Simulation summary

PET-OMat-S (machine-learned potential) predicts that Cs2Sn2Cl3Br3 (P4mm) has a volume of 38.7 Å³/atom.

DFT-r2SCAN gives HfRhGe (P-62m) (at 8 GPa) a lattice constant a of 6.486 Å, a lattice constant c of 3.866 Å, a density of 12.53 g/cm³, a mean distance to the nearest neighbour of 2.572 Å, a shortest distance from Ge to its first shell of neighbours of 2.486 Å and a longest distance from Ge to its first shell of neighbours of 2.758 Å. Experimentally, HfRhGe (P-62m) at ambient pressure has a = 6.591, c = 3.882 Å (X-ray powder diffraction).

PBE+D4 gives CuLi2Sb (Fm-3m) a lowest optical phonon at the zone centre (negative if imaginary) of 60.93 cm⁻¹.

revPBE gives LiCoF4 (P21/c) (+2% uniaxial strain along [010]) a largest spin moment on one atom of 3.043 μB. Experiment gives LiCoF4 (P21/c) an ordered moment of 3.62 μB (for Co, at 2 K, by neutron diffraction, on a powder).

LAK gives manganese distannide (MnSn2) (I4/mcm) (-1.5% biaxial strain in the (100) plane) a density of states within about 0.2 eV of the Fermi level of 0.417 states/eV per atom, a spin polarisation near the Fermi level of -16.74 % and a largest spin moment on one atom of 2.963 μB. When unstrained MnSn2 (tetragonal, I4/mcm) is measured, the ordered moment is 2.33 μB (for Mn, 4.2 K).

DFT (LDA) predicts that AlScO3 (P3m1) has a calculated band gap of 3.51 eV.

CHGNet 0.3.0 (machine-learned potential) predicts that MgZr3 (Pm-3m) has a volume of 22.6 Å³/atom.

DFT-HSE06 predicts that TiSiO4 (F-43m) (+3.6% shear strain between [110] and [001]) (remark: doubtful: it includes the strain energy of another functional's geometry) has an energy relative to the unstrained cell of 3.322 meV/atom.

DFT-PBEsol gives Si3C (P3m1) a lattice constant a of 3.367 Å, a lattice constant c of 5.918 Å, a density of 2.751 g/cm³ and a mean distance to the nearest neighbour of 2.022 Å.

r²SCAN+D4 predicts that w-aluminum nitride (+3% biaxial strain in the (0001) plane) has an energy relative to the unstrained cell of 26.54 meV/atom and a mean in-plane stress, positive in tension of 13.04 GPa.

DFT-PBEsol predicts that CdSnS3 (R32) has a lattice constant a of 6.598 Å, a lattice constant c of 17.50 Å, a density of 4.943 g/cm³, a mean distance to the nearest neighbour of 2.557 Å, a shortest distance from Cd to its first shell of neighbours of 2.554 Å and a longest distance from Cd to its first shell of neighbours of 2.799 Å.

revTPSS predicts that fcc iridium (Fm-3m) has a calculated band gap of 0.00 eV. As measured, it has a band gap of 0 eV (fcc, a metal, no gap).

DFT-PBE predicts that MnZrO3 (R-3) (-0.8% uniaxial strain along [1-100]) has a net moment of 0.00 μB/atom.

GW (G₀W₀@PBE) gives potassium fluoride (KF) (Fm-3m) a calculated band gap of 9.78 eV. Experiment gives it a band gap of 10.5 eV.

PET-OMat-S (machine-learned potential) predicts that Ga2AlP2N (P3m1) (remark: without LO-TO splitting) has a top optical phonon of 662 cm-1.

PW91 predicts that AlBiSc2O6 (R32) has a volume of 12.5 Å³/atom.

DFT-PBEsol predicts that CoPt2Ni3 (Cm) (+1.6% biaxial strain in the (100) plane) has a density of states within about 0.2 eV of the Fermi level of 1.326 states/eV per atom, a spin polarisation near the Fermi level of -68.05 %, a largest spin moment on one atom of 1.877 μB, an energy relative to the unstrained cell of 5.662 meV/atom and a mean in-plane stress, positive in tension of 4.349 GPa.

DFT-r2SCAN predicts that B2 MgAg (remark: without LO-TO splitting) has a top optical phonon of 206 cm-1.

DFT-PBE predicts that TaMoCo2 (Cmmm) (+1.2% shear strain between [001] and [100]) has a calculated band gap of 0.00 eV.

DFT-PBEsol predicts that In3GaP4 (P-43m) has a lattice constant a of 5.767 Å, a density of 4.659 g/cm³, a mean distance to the nearest neighbour of 2.443 Å, a shortest distance from Ga to its first shell of neighbours of 2.387 Å and a longest distance from Ga to its first shell of neighbours of 2.387 Å.

revPBE gives AgFeC2O6 (R-3) (-2% uniaxial strain along [0001]) (remark: not the ground state) a net moment of 0.50 μB/atom.

DFT (LDA) gives lithium aluminum telluride (LiAlTe2) (R-3m) an elastic constant C44 of 25.52 GPa, a Poisson's ratio (Hill average) of 0.210, a longitudinal speed of sound in a polycrystal of 4.024 km/s, a transverse speed of sound in a polycrystal of 2.438 km/s and an elastic Debye temperature of 282.3 K.

DFT-r2SCAN predicts that HfSnO4 (Pnc2) has a volume of 12.0 Å³/atom.

r²SCAN+D3(BJ) predicts that Hf4S2Se3Te3 (P3m1) has a volume of 26.3 Å³/atom.

DFT-PBEsol predicts that In2Ga3AlSb6 (P3m1) has an energy of formation of -0.09 eV/atom.

rev-vdW-DF2 predicts that Sn4Se3Te (Pm) (on the lattice of Ge4Se3Te) has a mean distance to the nearest neighbour of 2.762 Å and a mean distance from the Sn site to its 3 nearest neighbours of 2.807 Å.

PET-OMat-S (machine-learned potential) gives HgCd2S2Se (P3m1) (-0.8% biaxial strain in the (0001) plane) an energy relative to the unstrained cell of 0.985 meV/atom and a mean in-plane stress, positive in tension of -0.709 GPa.

DFT-PBEsol gives Pt5Pd3Si8 (Pm) (+1% uniaxial strain along [001]) a longest distance from Pt to its first shell of neighbours of 2.927 Å and a mean transverse strain of -0.351 %.

DFT-PBEsol predicts that HZO (HfZrO4) (I41/a) has an energy of formation of -3.57 eV/atom.

AM05 gives VMoN2 (R-3m) (remark: doubtful) a density of states within about 0.2 eV of the Fermi level of 0.838 states/eV per atom and a mean Fermi velocity of 3.994 10⁵ m/s.

DFT-r2SCAN gives AgCu3O2 (Cmce) (+2% biaxial strain in the (001) plane) a hole mass (harmonic mean over directions) of 0.505 m_e, an energy relative to the unstrained cell of 0.893 meV/atom and a mean in-plane stress, positive in tension of 0.532 GPa.

DFT-PBE gives Ti2Si3C5 (R3m) (remark: doubtful) a static permittivity of 19.2.